ordered Cs0.5Na0.5Br (No. 129), (001) in-plane biaxial strain of +1.5%
functional: N12-SX
calculated bandgap: 5.0 eV

BaAgCuBi2 (No. 129), in the BaAgCuSb2 lattice
functional: HSE06
calculated bandgap: 0.0 eV

Ba2Li6In (No. 164), uniaxial ε_[0001] = +3%, ε⊥ = 0
functional: HSE06
calculated bandgap: 0.0 eV

SrAl2SnO6 (R32)
functional: optB88-vdW
calculated bandgap: 0.8 eV

NbRuCu4 (No. 216)
functional: HSE06
calculated bandgap: 0.0 eV

monoclinic AlNbO4, +1.5% [010] uniaxial strain
functional: DD-PBE0
calculated bandgap: 6.0 eV

TeO3 (No. 114), at p = 2 GPa
functional: HSEsol
calculated bandgap: 1.8 eV
experiment: TeO3 (VF3-type rhombohedral (phase I, beta-TeO3), R-3c) at ambient pressure: band gap 3.25 eV (powder)

ordered InTe0.5Se0.5 (No. 69), (010) in-plane biaxial strain of -2.25%
functional: r2SCAN
calculated bandgap: 0.0 eV

LaF3 (No. 194), -1% [0001] uniaxial strain
functional: r2SCAN
remark: doubtful: the pseudopotential, basis or grid may have caused an error
calculated bandgap: 8.5 eV
experiment: unstrained LaF3 (P-3c1): band gap 9.7 eV

ordered ZnS0.75Te0.25 (No. 6)
functional: HSE06
calculated bandgap: 1.9 eV

Pt2Cu3 (No. 166), in the Co2Cu3 lattice
functional: r2SCAN+rVV10
calculated bandgap: 0.0 eV

LaFeO3 (No. 221)
functional: AM05
calculated bandgap: 0.0 eV

TiPtS2Se2 (No. 6)
functional: r2SCAN+SOC
calculated bandgap: 0.3 eV

CsLiTeBr4Cl2 (No. 5)
functional: DD-r2SCANH
calculated bandgap: 4.4 eV

NaNCO (No. 160), (0001) in-plane biaxial strain of +2.4%, no out-of-plane cell relaxation
functional: HSE06
calculated bandgap: 5.8 eV

L12 NbCo3 (No. 221)
functional: HSE06
calculated bandgap: 0.0 eV